- AuLaS in R-3m, no. 166: r²SCAN+rVV10 V/N 25.6 A^3/atom
- Sr2Rh2CuGe3 in Amm2: DFT-r2SCAN reflectivity for light of wavelength 450 nm 40 %, reflectivity for light of wavelength 550 nm 51 %, reflectivity for light of wavelength 633 nm 53 %, reflectivity for light of wavelength 650 nm 53 %
- TbMgCo4 in F-43m: DFT-r2SCAN bare conduction-electron plasma energy E_p 4.01 eV, energy of the lowest-lying plasmon 14.50 eV, localised surface plasmon Q factor (−ε_1/ε_2) for 633 nm light 0.55, opaque-surface solar absorptance α_sol 36 %, daylight transmittance of a 10 nm film 25 %, mean ε2 over 800–2500 nm (interband only, no Drude term) 49
- BaSe4Y2 in Cmcm, no. 63: r²SCAN+rVV10 B/G 1.96, v_l 4.29 km s⁻¹, S-wave velocity V_S 2.36 km s⁻¹, average sound velocity 2.63 km s⁻¹, Debye temperature T_D 256 K, minimum phonon thermal conductivity 0.53 W m⁻¹ K⁻¹
- BaAgSb in I41md: r²SCAN+rVV10 V/N 31.5 A^3/atom; vs observed: BaAgSb (P63/mmc): volume = 30.99 Å³/atom (diffraction)
- Al2Au4La3 in C2/m, no. 12: DFT-r2SCAN compression modulus 82 GPa
- strontium dihydroxide in Pnma, no. 62: DFT-r2SCAN effective electron mass in the b direction 0.43 m0, effective electron mass in the a direction 0.50 m0, electron mass parallel to the c-axis 0.50 m0
- Ba6Mn5O15 in R32, no. 155: r²SCAN+U shifted to the HSE06 gap photon energy at which the direct absorption coefficient reaches 1 μm⁻¹ 3.14 eV, calculated excess of the optical onset over the energy gap 0.37 eV, photon energy at which the direct absorption coefficient reaches 10 μm⁻¹ 3.96 eV, α at 589 nm (direct transitions only) 0.00 per μm, ideal solar cell efficiency for a 0.5 μm thick absorber with direct absorption only 2.7 %